Computed values

ordered YAl1.5Ga0.5N3 in P4mm, #99, 5 GPa / r2SCAN / volume 11 Å³ per atom
NbFe2Co8 in C2/m / PET-OMat-S (machine-learned potential) / volume 12 Å³ per atom
Hf3ZrCN2 in R3m, #160 / PET-OMAD-S (machine-learned potential) / volume 13 Å³ per atom
ordered Zr0.75Hf0.25O2 in Pmm2, #25 / PET-OMat-S+D3(BJ) (machine-learned potential) / volume 11 Å³ per atom
SnHf2SSe5 in Cm / r2SCAN+D3(BJ) / volume 25 Å³ per atom
NaAg3HfS4 in Imm2 / PET-MAD-S 1.6 (machine-learned potential) / volume 27 Å³ per atom
Sn3Mg2Se2Te3 in Immm, -1.5% biaxial strain in the (001) plane / HSE06 / volume 27 Å³ per atom
PbMgAsO4F in C2/c, #15 / HSE06 / volume 13 Å³ per atom
Hf3Co6B3Si2Ge in Fmm2, #42, (001) in-plane biaxial strain of -1.5% / PBEsol / volume 11 Å³ per atom
Sn2ZrPbO6 in P4mm, at 2.5 GPa / MACE-MPA-0+D3(BJ) (machine-learned potential) / volume 14 Å³ per atom
Ti3SbO2 in P-3m1 / PBEsol / volume 13 Å³ per atom
Zr6TiV3Ag2 in I4mm, #107 / r2SCAN (remark: doubtful) / volume 20 Å³ per atom
ZnCdSi2As4 in I-4 / MACE-MPA-0 (machine-learned potential) / volume 24 Å³ per atom
Ba2Si3O8 in C2/m, #12 / rigid-ion Morse (force field) / volume 14 Å³ per atom [measured: Ba2Si3O8 (P21): volume = 15.67 Å³/atom (diffraction)]
MgSn3S4 in R-3m / vdW-DF2 / volume 25 Å³ per atom
AuZn3 in Pmm2, #25 / SCAN+rVV10 / volume 14 Å³ per atom [measured: AuZn3 (Pm-3n): volume = 15.43 Å³/atom (diffraction)]
CoMoSe4 in P2/c / BEEF-vdW / volume 19 Å³ per atom
CaNiGe2 in Cmcm, #63 / r2SCAN+rVV10 / volume 18 Å³ per atom
ScGe2BiSe5 in R3m, #160 / r2SCAN+rVV10 / volume 25 Å³ per atom
Ge3SeTe2 in Immm, #71 / AM05 / volume 25 Å³ per atom
Sc6AsN5 in P31m, #157 / LDA (remark: doubtful: it relaxed to a cell whose proportions differ from the given one's by over 8%) / volume 15 Å³ per atom
TaMo8 in I4/mmm, #139, (100) in-plane biaxial strain of +0.5% / SevenNet-0 (machine-learned potential) / volume 16 Å³ per atom
ordered Tl2S2.5Te0.5 in I4/m, #87 / r2SCAN / volume 26 Å³ per atom
RuCoNiSi6 in Imm2, at 9 GPa / MACE-MPA-0 (machine-learned potential) / volume 13 Å³ per atom
CsLaCdCl6 in P312, #149 / MACE-MPA-0 (machine-learned potential) / volume 39 Å³ per atom
Ga2Se2Te in I4_1md, #109, (001) in-plane biaxial strain of -0.75% / LDA / volume 27 Å³ per atom [measured: unstrained Ga2Se2Te (I41md): volume = 28.26 Å³/atom (diffraction)]
MnNi2 in P21/m, -1.5% uniaxial strain along [100] / MEAM (force field) / volume 11 Å³ per atom
Mn3FeGe2F12 in C2, #5 / r2SCAN / volume 14 Å³ per atom
Ni4Zn3 in I4/mmm, #139 / BEEF-vdW / volume 12 Å³ per atom
C10H10Br2O2 in Cc, #9 / LDA / volume 10 Å³ per atom [measured: volume = 11.84 Å³/atom (295 K, diffraction)]
Ba3SrZn3Cl14 in P31m / SevenNet-l3i5 (machine-learned potential) / volume 27 Å³ per atom
V5Mn4Cu in P4/mmm, at 9 GPa / PBEsol / volume 11 Å³ per atom